1. olivine-type Cd2GeO4: rev-vdW-DF2 unit-cell parameter a 11.232 Å, cell parameter along the b axis 6.622 Å, lattice constant c 5.251 Å; vs measured: a = 11.12, b = 6.57, c = 5.19 Å (diffraction, on the paper's own axes)
2. chalcopyrite ZnSnP2 in I-42d: LAK unit-cell parameter a 5.733 Å, lattice constant c 11.483 Å; vs measured: a = 5.658, c = 11.29 Å (powder XRD)
3. full-Heusler Mn2VGa: optB88-vdW unit-cell parameter a 5.800 Å; vs measured: a = 5.905 Å (polycrystal, X-ray diffraction)
4. Cr23C6 in Fm-3m: DFT-LDA unit-cell parameter a 10.348 Å; vs measured: a = 10.638 Å (cubic)
5. tetragonal TlInSe2: RPBE unit-cell parameter a 8.557 Å, lattice constant c 7.093 Å; vs measured: a = 8.075 Å
6. Gd5Si3 in P63/mcm: vdW-DF2 unit-cell parameter a 8.701 Å, lattice constant c 6.663 Å; vs measured: a = 8.51 Å
7. LiBa4Ga5Se12 in P-421c: SCAN unit-cell parameter a 13.698 Å, lattice constant c 6.544 Å; vs measured: a = 13.591, c = 6.515 Å (93 K, diffraction)
8. zircon-type DyVO4: GGA-PBEsol unit-cell parameter a 7.108 Å, lattice constant c 6.229 Å; vs measured: a = 7.12, c = 6.29 Å (powder XRD)